Computed values

Compound, Space group, Case, measured, Theory, Remark, Result
SrSiF₆, "R3̄, #148", -, -, r²SCAN, -, volume 11.6 Å³/atom
ULiSbO₆, "R3, #146", -, -, r²SCAN, -, mass per unit volume 6.72 g/cc; energy above the lowest-energy combination of other phases 45 meV atom⁻¹; cohesive energy per atom 5.37 eV atom⁻¹
ReO₃, "P6/mmm, #191", -, -, GGA-PBE, -, maximum local magnetic moment 0.13 μ_B; saturation magnetization 0.07 T; spin polarization ratio at the Fermi energy (absolute value) 59 %; energy change from FM to the most stable non-FM ordering 9 meV per magnetic atom
Ti₂Ba₄O₇, "C2/m, #12", "double counting: fixed, kelvin: 600", -, "PBEsol+DMFT at 600 K with a fixed double counting, paramagnetic", -, "charge gap of the paramagnetic DMFT solution 0.0 eV; mass enhancement m*/m from DFT+DMFT 1.9; Sommerfeld coefficient γ per formula unit from DMFT 34.3 mJ/(mol K²); maximum persistent local moment μ_loc (one Cartesian component, paramagnetic DMFT) 0.5 μ_B; maximum DMFT instantaneous local moment √⟨m_z²⟩ 1.34 μ_B"
BaLu2HfO6, P21, -, -, HSE, -, calculated Eg 5.96 eV
Ruddlesden–Popper Nb₂SrLi₂O₇, "I4/mmm, #139", -, -, r²SCAN, -, mass per unit volume 4.70 g/cc; energy above the lowest-energy combination of other phases 11 meV atom⁻¹; cohesive energy per atom 6.06 eV atom⁻¹
HfHo₂O₄Br₂, "Ccce, #68", -, -, GGA-PBE, -, ΔHf -3.06 eV atom⁻¹
ordered Cs₀.₂₅Rb₀.₇₅Cl, "Im3̄m, #229", -, -, r²SCAN+rVV10, -, mass per unit volume 3.59 g/cc; energy above the lowest-energy combination of other phases 11 meV atom⁻¹; cohesive energy per atom 3.35 eV atom⁻¹
ThHgPo3, Cmcm, -, -, r²SCAN+rVV10, -, bulk modulus K 48 GPa
ordered K₀.₅Li₀.₅TlO₂, "I4̄2m, #121", -, -, "a search for the first decomposition (r²SCAN), in part estimated by learned potentials", the crystal is unstable, O₂ release energy -1.63 eV per molecule
IrBS3, R-3, -, -, r²SCAN, -, ΔHf -0.45 eV atom⁻¹
Pd₂GdSi₂, "I4/mmm, #139", -, -, GGA-PBE, -, ΔHf -0.94 eV atom⁻¹
Pd₂Ni₅Mn, "Immm, #71", -, -, GGA-PBE, -, mass per unit volume 9.38 g/cc; energy above the lowest-energy combination of other phases 86 meV atom⁻¹; cohesive energy per atom 4.40 eV atom⁻¹; N(EF) 1.06 per eV per atom
NiAgCs₂F₆, "I4/mmm, #139", -, -, r²SCAN+U, -, volume 16.4 Å³/atom
Co₅Cu₂Li₂O₁₀, "P3̄m1, #164", compare: mixture, -, GGA-PBEsol, -, volume V from the PBE functional revised for solids (PBEsol) 8.98 Å³/atom; PBEsol formation energy -1.200 eV atom⁻¹; maximum local magnetic moment (PBEsol) 0.33 μ_B
CaCN₂, "R3̄m, #166", -, volume 14.54 Å³/atom (diffraction), r²SCAN+rVV10, -, volume 14.3 Å³/atom
CrTiO3, P-1, -, -, r²SCAN+U, -, mass per unit volume 4.78 g/cc; energy above the lowest-energy combination of other phases 25 meV atom⁻¹
PtMnI₆, "R3̄, #148", -, -, r²SCAN+U+rVV10, -, calculated Eg 0.58 eV
anticotunnite Li₂O, -, -, "Li2O (fluorite type, Fm-3m): formation enthalpy -142.4 kcal/mol (298 K)", GGA-PBE, -, ΔHf -1.75 eV atom⁻¹
ilmenite-type SnCaO₃, -, -, "band gap 4.4 eV (powder, optical absorption)", HSE, -, calculated Eg 4.85 eV
Pt₂TmLi₇, "P6/mmm, #191", -, -, r²SCAN, 4f levels left out, calculated Eg 0.00 eV
TiTe3, Cmcm, -, -, rev-vdW-DF2, -, volume 26.1 Å³/atom
defect chalcopyrite Ga₂CdS₄, -, -, "band gap 3.44 eV (single crystal, photoelectric measurements)", an optimally tuned hybrid with spin-orbit coupling, -, calculated Eg 3.85 eV
Tl₂Sc₆B, "P3̄m1, #164", -, -, r²SCAN, -, bulk modulus K 67 GPa
AgK₂F₆, "C2/m, #12", -, -, r²SCAN, -, calculated Eg 0.63 eV
Be₄MoTi, "P3̄m1, #164", -, -, r²SCAN, -, calculated Eg 0.00 eV
YPb₂SbO₆, "C2/c, #15", -, -, r²SCAN, -, calculated direct band gap 3.31 eV
Cr₂Li₂Si₂O₁₁, "P1, #1", compare: mixture, -, GGA-PBEsol, -, volume V from the PBE functional revised for solids (PBEsol) 14.13 Å³/atom; PBEsol formation energy -2.246 eV atom⁻¹
La2MnGaO6, P21/c, -, -, r²SCAN+rVV10, -, ΔHf -3.04 eV atom⁻¹
ZrSe2I2, C2/m, -, -, r²SCAN+rVV10, -, net spin moment 0.00 Bohr magnetons per atom
Zn₄AgRh₃, "P4/mmm, #123", -, -, r²SCAN, -, net spin moment 0.00 Bohr magnetons per atom
MgBaSi, "Pnma, #62", -, -, r²SCAN+rVV10, -, bulk modulus K 37 GPa